Simulation summary

formula	space group	case	theory	volume per atom [Å3/atom]	lab value
SnGePb8	R3m	-	rev-vdW-DF2	40.6	-
HfTi3O8	Cm	-	MACE-MPA-0+D3(BJ) (machine-learned potential)	12.7	-
LuRu3C	Pm-3m	-1.2% biaxial strain in the (110) plane	SevenNet-0 (machine-learned potential)	14.0	-
α-SnO	-	input structure: Cmce, No. 64	vdW-DF	21.2	volume 17.48 Å³/atom (diffraction)